Task: estimate the M06-SX result for monoclinic magnesium cadmium mercury telluride Mg3Cd2HgTe6 in Cm (-3% uniaxial deformation along [100]).
Answer: computed minimum vertical band gap 1.884 eV

Task: estimate the HSE06+D3 result for monoclinic tetrafluoroethylene in P2_1/c (P = 2 GPa).
Answer: computed minimum vertical band gap 6.729 eV

Q: What does DFT-PBEsol give for tetragonal TiLa2N2Se2 in I4/mmm (remark: doubtful: the gap is so narrow that the bands may be crossed or inverted)?
A: The computed minimum vertical band gap is 0.110 eV.

Task: estimate the QSGW result for cubic Ti-Ru-Al compound TiRuAl2 in F-43m (+0.75% (111) biaxial strain).
Answer: computed minimum vertical band gap 0.793 eV

Q: What does HSE06+D3 give for C5H6N2S5 in P-1?
A: The computed minimum vertical band gap is 1.942 eV.

Task: estimate the DFT-HSE06 result for triclinic Ga2CdZnCu2S6 in P1 (+1.2% (001) biaxial strain).
Answer: computed minimum vertical band gap 1.597 eV, m_h* (harmonic average over directions) 0.522 m_e, E_strain 2.646 meV/atom and mean in-plane stress (negative in compression) 1.718 GPa

Task: estimate the WC result for zinc-blende aluminum nitride (sheared by +3% between the [110] and [001] axes).
Answer: computed minimum vertical band gap 4.010 eV
Experiment gives AlN (F-43m) a smallest direct gap of 5.93 eV (film, spectroscopic ellipsometry).

Task: estimate the r2SCAN+D3(BJ) result for monoclinic CI3F3Si in C2/m (P = 1.5 GPa).
Answer: computed minimum vertical band gap 3.099 eV